Computed values

crystal; space group; system; experimental value; method; volume [Å^3/atom]
Cd2HfO4; C2/m; +2.25% biaxial strain in the (001) plane; -; DFT (LDA); 13.3
BaOBr; C2/m; -; -; r2SCAN+D3(BJ); 25.7
VNbMo6; Amm2; -; -; PET-OMAD-S (machine-learned potential); 15.3
Ti2TaAl5; Pmmm; -; -; vdW-DF-cx; 15.9
TaTi2Ru; P4/mmm; -; -; rev-vdW-DF2; 15.9
FeSi-type PtAl; -; -; -; r2SCAN+SOC; 14.5
Ga3Al2Bi4Sb; P1; -; -; DFT-r2SCAN; 31.5
TaGe; I4_1/amd; -; -; mBEEF; 16.0
CdZn3Se3Te; Cm; +1.5% uniaxial strain along [001]; -; DFT-r2SCAN; 25.8
YAg2Zn2; I4/mmm; -2.4% biaxial strain in the (110) plane; -; DFT-PBEsol; 18.2
TiCoSi; P4/nmm; at 10 GPa; -; DFT-HSE06; 12.4
TaIrSi; F-43m; -; TaIrSi (Pnma): volume 14.64 Å³/atom (diffraction); BLYP; 18.2
Mg2OS; Pmmn; -; -; DFT-HSE06; 13.8
CdZnSeTe; P3m1; -; -; Stillinger-Weber (force field); 27.9
MnRuNiAl; F-43m; +0.75% uniaxial strain along [001]; -; DFT-r2SCAN; 12.7
Tl4H4Te3Se; P1; -; -; SevenNet-l3i5+D3(BJ) (machine-learned potential); 27.9
InVO4; I41/a; -; InVO4 (Cmcm): volume 13.53 Å³/atom (diffraction); vdW-DF3-opt1; 10.9
HfSiO4; F-43m; -; HfSiO4 (I41/amd): volume 10.73 Å³/atom (diffraction); DFT (LDA); 22.8
ScHfPtZn; P4mm; -; -; DFT-r2SCAN; 18.0
TaVIr6Al4; I4/mmm; -; -; r2SCAN+D3(BJ)-ATM; 13.8
Y4AlGaSi4; C2/m; -; -; DFT-HSE06; 20.3
Ge6S5Te; C2/m; -; -; DFT-PBEsol; 20.2
β-Ga2O3; C2/m; +2% uniaxial strain along [010]; unstrained Ga2O3 (C2/m): volume 10.44 Å³/atom (273 K, diffraction); WC; 10.8
Al3N2P; I-4m2; -; -; DFT-r2SCAN; 13.2